Simulation summary

Task: estimate the MACE-MPA-0 (machine-learned potential) result for AgCd2CCl (P4/mmm, no. 123).
Answer: cell volume per atom 19.3 Å3/atom

Q: What does DFT-LDA give for CrPdOSe (Pm) (+3% uniaxial strain along [100])?
A: The cell volume per atom is 13.7 Å3/atom.

Q: What does DFT (PBE) give for CaZnGeSe3 (P-6, no. 174)?
A: The cell volume per atom is 25.3 Å3/atom.

Task: estimate the BLYP+D3 result for ordered GaSb0.75As0.25 (Cm, no. 8) (biaxial ε_∥ = -1%, (001) plane).
Answer: cell volume per atom 28.8 Å3/atom

Task: estimate the PET-OMat-S (machine-learned potential) result for RuCo2NiSi8 (P2/m, no. 10) (biaxial ε_∥ = -0.5%, (001) plane).
Answer: cell volume per atom 13.6 Å3/atom

Q: What does DFT (PBE) give for ScInN2 (R-3m)?
A: The cell volume per atom is 12.4 Å3/atom.

Q: What does DFT-LDA give for wurtzite InAs (P63mc) (-1.2% biaxial strain in the (11-20) plane)?
A: The cell volume per atom is 27.1 Å3/atom.
As measured, unstrained InAs (F-43m) has a volume of 27.79 Å³/atom (diffraction).

Task: estimate the r2SCAN meta-GGA result for Rh3Si2 (P-3m1, no. 164).
Answer: cell volume per atom 13.8 Å3/atom

Task: estimate the DFT (PBE) result for SiGe5N8 (I-4) (-1% biaxial strain in the (001) plane).
Answer: cell volume per atom 11.2 Å3/atom

Task: estimate the DFT (PBEsol) result for Mn3O4 (Fd-3m) (at 8 GPa).
Answer: cell volume per atom 9.4 Å3/atom
As measured, Mn3O4 (I41/amd) at ambient pressure has a volume of 11.22 Å³/atom (diffraction).

Task: estimate the DFT (PBEsol) result for Hf2HF (P-4m2) (at 6 GPa).
Answer: cell volume per atom 13.1 Å3/atom

Task: estimate the DFT-LDA result for ordered Hg0.5Zn0.5Te (P3m1, no. 156).
Answer: cell volume per atom 30.3 Å3/atom

Q: What does PET-OMat-S (machine-learned potential) give for alpha′-Ag3In?
A: The cell volume per atom is 19.0 Å3/atom.
In experiments on it, the volume is 17.79 Å³/atom (diffraction).

Q: What does MACE-MPA-0 (machine-learned potential) give for MgGeSn2N4 (C2)?
A: The cell volume per atom is 15.2 Å3/atom.

Task: estimate the SevenNet-l3i5 (machine-learned potential) result for MnVAsBi (P3m1, no. 156).
Answer: cell volume per atom 19.6 Å3/atom

Q: What does rigid-ion Morse (force field) give for olivine Mg2SiO4 (-1.5% uniaxial deformation along [100])?
A: The cell volume per atom is 10.5 Å3/atom.
In experiments on unstrained Mg2SiO4 (Pnma), the volume is 10.37 Å³/atom (diffraction).